Calculations on BaDy2NiO5 in Immm with r²SCAN+U yield an energy of formation of -3.2 eV/atom.
Calculations on CaAs₂P in #2 with r²SCAN+rVV10 yield a density of 4.16 g/cm³, an energy above competing phases of 5 meV/atom and a cohesive energy of 3.68 eV/atom.
Experimentally, Ga2Te5 (I4/m) has a smallest direct gap of 1.36 eV (film, optical absorption corrected for scattering). Calculations on Ga₂Te₅ (digallium pentatelluride) in #87 with HSE06 hybrid DFT yield a calculated band gap of 1.5 eV.
Calculations on a Cu₂TcI₆(021) slab in #14 with r2SCAN meta-GGA yield a surface energy of 0.0 J/m2.